1. Cu2HfI6 (No. 1): r2SCAN+D4 G-modulus 7 GPa, modulus of elasticity 17 GPa
2. Mo2C (Pbcn): DFT-r2SCAN G-modulus 156 GPa, modulus of elasticity 400 GPa [lab value: shear modulus = 139 GPa (ultrasonic pulse-echo), Young's modulus = 351 GPa (ultrasonic pulse-echo)]
3. BaPdSnS4 (No. 140): DFT-r2SCAN G-modulus 12 GPa, modulus of elasticity 33 GPa
4. h-MnInO3 (No. 185): DFT-r2SCAN G-modulus 70 GPa, modulus of elasticity 186 GPa
5. TaPt4Zn3 (No. 123): DFT-r2SCAN G-modulus 83 GPa, modulus of elasticity 220 GPa
6. TiPt8 (No. 139): DFT-r2SCAN G-modulus 91 GPa, modulus of elasticity 246 GPa
7. KSnP (P63mc): DFT-r2SCAN G-modulus 17 GPa, modulus of elasticity 43 GPa
8. Ti2V2GaC3 (No. 194): DFT-r2SCAN G-modulus 157 GPa, modulus of elasticity 378 GPa
9. Fe3Ni5Si (No. 123): DFT-r2SCAN G-modulus 86 GPa, modulus of elasticity 224 GPa
10. Li15Al16O32 (No. 166): DFT-r2SCAN G-modulus 105 GPa, modulus of elasticity 256 GPa
11. PbCu7W8O32 (No. 1): r2SCAN+U G-modulus 48 GPa, modulus of elasticity 124 GPa
12. MnNi2Zn (No. 225): DFT-r2SCAN G-modulus 79 GPa, modulus of elasticity 204 GPa
13. InW3Te3 (No. 176): DFT-r2SCAN G-modulus 22 GPa, modulus of elasticity 55 GPa
14. HfPt (P63/mmc): DFT-r2SCAN G-modulus 37 GPa, modulus of elasticity 105 GPa
15. Rb2MgAlGe2 (No. 115): DFT-PBEsol G-modulus 13 GPa, modulus of elasticity 30 GPa
16. Ba4SrNiBi2 (Pbam): r2SCAN+rVV10 G-modulus 15 GPa, modulus of elasticity 39 GPa
17. Co2O3 (No. 70): DFT-r2SCAN G-modulus 115 GPa, modulus of elasticity 288 GPa
18. Sr5La3Ru4Ta4O24 (No. 1): DFT-r2SCAN G-modulus 62 GPa, modulus of elasticity 166 GPa
19. CoGa3 (No. 65): DFT-r2SCAN G-modulus 67 GPa, modulus of elasticity 168 GPa
20. OsGe (No. 198): DFT-r2SCAN G-modulus 72 GPa, modulus of elasticity 194 GPa
21. Sr3In2O6 (No. 167): DFT-r2SCAN G-modulus 54 GPa, modulus of elasticity 138 GPa
22. Cs2Zn25Te26 (P-4m2): r2SCAN+rVV10 G-modulus 24 GPa, modulus of elasticity 60 GPa
23. Ca2Hg3CdO6 (No. 193): DFT-r2SCAN G-modulus 15 GPa, modulus of elasticity 41 GPa
24. BaCo2Si2 (P21/c): DFT-r2SCAN G-modulus 50 GPa, modulus of elasticity 129 GPa
25. Zn16Ge16AsN31 (P1): DFT-r2SCAN G-modulus 100 GPa, modulus of elasticity 252 GPa
26. Pa2UTa3C6 (No. 193): DFT-r2SCAN G-modulus 147 GPa, modulus of elasticity 369 GPa
27. La4ThO5Te3 (No. 129): DFT-r2SCAN G-modulus 33 GPa, modulus of elasticity 83 GPa
28. Hf2TiC2 (No. 12): DFT-r2SCAN G-modulus 132 GPa, modulus of elasticity 321 GPa
29. Sc2CoGe6 (No. 38): DFT-r2SCAN G-modulus 57 GPa, modulus of elasticity 142 GPa
30. RhSnF7 (No. 52): DFT-r2SCAN G-modulus 24 GPa, modulus of elasticity 62 GPa
31. Cs2RbAl2AsSe3 (Pmn21): r2SCAN+rVV10 G-modulus 13 GPa, modulus of elasticity 32 GPa
32. CeGdSb2 (No. 166): DFT-r2SCAN G-modulus 36 GPa, modulus of elasticity 88 GPa